Computed values

## WMoS3Te (space group R3m)
rVV10 results
computed widest gap near the Fermi level: 0.376 eV
computed gap between filled and empty levels: 0.376 eV

## SnCd₂O₄ (space group No. 55), Br substituting for O (4-fold site), 1 in 16
DFT (r2SCAN) results
computed widest gap near the Fermi level: 0.797 eV
computed gap between filled and empty levels: 0.000 eV

## Sb₄S₂SeTe₃ (space group No. 1)
HSE06+D3(BJ) results
computed widest gap near the Fermi level: 0.935 eV
computed gap between filled and empty levels: 0.935 eV

## SnSr₂O₄ (space group No. 64), vanadium substituting for Sn, 1 in 4
hybrid DFT (HSE06) results
computed widest gap near the Fermi level: 3.161 eV
computed gap between filled and empty levels: 3.161 eV
net spin moment of the cell: 1 μB
largest spin moment on one atom: 0.849 μB
experiment: undoped SnSr2O4 (Cmce): optical gap = 4.6 eV (roughly, at an unstated temperature, by optical absorption)

## NaKS (space group No. 62), I substituting for S, 1 in 8
DFT-PBEsol results
computed widest gap near the Fermi level: 2.192 eV
computed gap between filled and empty levels: 0.000 eV

## AgC₂N₃ (space group No. 62), Se substituting for C (site 2 of 2), 1 in 16
hybrid DFT (HSE06) results
remark: doubtful
computed widest gap near the Fermi level: 2.163 eV

## orthorhombic TaLaO₄
GW (G0W0 from r2SCAN) results
computed widest gap near the Fermi level: 5.221 eV
computed gap between filled and empty levels: 5.221 eV

## scheelite VLuO₄, Dy substituting for Lu, 1 in 4
DFT (r2SCAN) results
computed widest gap near the Fermi level: 1.113 eV
experiment: undoped VLuO4 (I41/amd): band gap = 3.8 eV (single crystal)

## Nb₂LuYO₈ (space group No. 3), neutral missing Nb atom (site 2 of 2), 24-atom cell
hybrid DFT (HSE06) results
computed widest gap near the Fermi level: 1.984 eV
computed gap between filled and empty levels: 0.498 eV
net spin moment of the cell: 5 μB
largest spin moment on one atom: 1.041 μB

## Pb₅S₂Te₃ (space group No. 12), Bi substituting for Te (site 1 of 2), 1 in 9
DFT (r2SCAN) results
computed widest gap near the Fermi level: 0.702 eV
computed gap between filled and empty levels: 0.000 eV

## NbTeBr₃ (space group No. 13)
DSH results
computed widest gap near the Fermi level: 2.084 eV
computed gap between filled and empty levels: 2.084 eV

## In₂Cu₂S₃Te (space group No. 5), Zn substituting for Cu, 1 in 8
r2SCAN+D4+SOC results
computed widest gap near the Fermi level: 0.232 eV
computed gap between filled and empty levels: 0.000 eV

## Au₂SnF₈, Hg substituting for Au in a sheet, 1 in 6
HSE12s results
remark: doubtful
computed widest gap near the Fermi level: 2.317 eV

## MgZn7S4Se4 (space group P1), Hg substituting for Zn (site 2 of 7), 1 in 14
M06-2X results
computed widest gap near the Fermi level: 5.107 eV
computed gap between filled and empty levels: 5.107 eV

## AlSeO₄F (space group No. 2), neutral F interstitial, 28-atom cell
DD-r2SCANH results
computed widest gap near the Fermi level: 6.307 eV
computed gap between filled and empty levels: 6.307 eV
net spin moment of the cell: 1 μB
largest spin moment on one atom: 0.698 μB

## GeSiO₄ (space group No. 47), S substituting for O (next to 3 Ge), 1 in 32
AM05 results
computed widest gap near the Fermi level: 2.466 eV
computed gap between filled and empty levels: 2.466 eV